Computed values

Compound  Space group  System  Functional  Remark  Result  expt.
Ti₃Pt₃Ge₂Si  Imm2  -  WC  -  theoretical min. direct gap 1.052 eV  -
RbMg4As3  P4/mmm  -  r2SCAN meta-GGA  -  conduction-band effective mass 0.38 m_0  -
Ni₂CuAl₅  Imm2  on the lattice of Ni2AgAl5  GGA-PBEsol  -  mean density of states in a window of roughly ±0.2 eV centred on E_F 0.435 states/eV per atom  -
Ba₃Sr₂CaPd₃Ag₃  C2  -1% biaxial strain in the (100) plane  r2SCAN+rVV10  -  mean density of states in a window of roughly ±0.4 eV centred on E_F 0.482 states/eV per atom; E_strained − E_unstrained 1.269 meV atom⁻¹; average in-plane stress (tensile positive) -0.701 GPa  -
MnFeCo₃PtNi₂  P2/m  +3.6% biaxial strain in the (001) plane, other dimensions held  HSE06 hybrid DFT  -  mean density of states in a window of roughly ±0.2 eV centred on E_F 0.229 states/eV per atom; degree of spin polarisation around E_F -25.74 %; largest local spin magnetic moment μ_spin 4.019 μ_B  -
LuAgS2  I41md  -  mBEEF  -  harmonic mean of the directional hole effective masses 0.597 m_0  -
ordered Zr₀.₈Ti₀.₂N  C2/m  -  SevenNet-0 (machine-learned potential)  -  formation energy -1.34 eV atom⁻¹  -
NpFe2  Fd-3m  -  r2SCAN meta-GGA  doubtful: the run may have ended in a false, metastable or unconverged electronic or spin state  magnetization M 2.07 μB/atom  saturation moment per atom = 0.867 μB (cubic Laves phase (MgCu2 type), magnetization)
Fe5Pt6Co  Cmmm  -  r2SCAN meta-GGA  -  magnetization M 1.71 μB/atom  -
Ti3TaNb2GeSi2  Amm2  -  v2-sregTM  -  mean density of states in a window of roughly ±0.4 eV centred on E_F 0.766 states/eV per atom  -
Au2Cu  Cmcm  +1% biaxial strain in the (001) plane  WC  -  theoretical bandgap 0.00 eV  -
Se (elemental selenium)  R3̄m  at 4 GPa  r2SCAN+D4  -  volume per atom 23.5 Å³/atom  Se (P21/c) at ambient pressure: volume = 30.28 Å³/atom (diffraction)
PdCu6Ge  P-6m2  -  SevenNet-l3i5 (machine-learned potential)  -  volume per atom 12.8 Å³/atom  -
Ag₇Cd  Fm3̄m  on the lattice of Ag7In  r2SCAN meta-GGA  doubtful  polycrystalline shear wave velocity 1.303 km/s; Debye temperature derived from elastic moduli 168.5 K  -
brookite (titanium(IV) oxide)  -  -  GGA-PBEsol  -  theoretical bandgap 2.34 eV  band gap = 3.2 eV (brookite, approximate)
CoNiCl₆  P3̄1m  -  DFT-LDA  -  magnetization M 0.13 μB/atom  -